{"compound": "Hf4GaN2", "space_group": "P63/mmc", "method": "r²SCAN", "surface energy weighted by Wulff facet area fractions [J/m²]": 2.01, "dominant facet family's share of the equilibrium crystal shape (ECS) area [%]": 49, "flatness of the Wulff polyhedron": 1, "Wulff shape elongation": 1.27, "Wulff crystal sphericity": 0.94, "formation energy of a 5-nanometer particle [eV atom⁻¹]": -1.037}
{"compound": "BaAg3Sb2", "space_group": "C2/m", "method": "r²SCAN+rVV10", "rigidity modulus [GPa]": 17, "elastic modulus [GPa]": 47}
{"compound": "K2AgTaS4", "space_group": "Fddd", "method": "r²SCAN+rVV10", "atomic volume [Å^3/atom]": 27.0, "experiment": "volume 27.69 Å³/atom (diffraction)"}
{"compound": "PrNiB4", "space_group": "I4/mmm", "method": "r²SCAN", "remark": "4f moments left out", "net magnetization [Bohr magnetons per atom]": 0.00}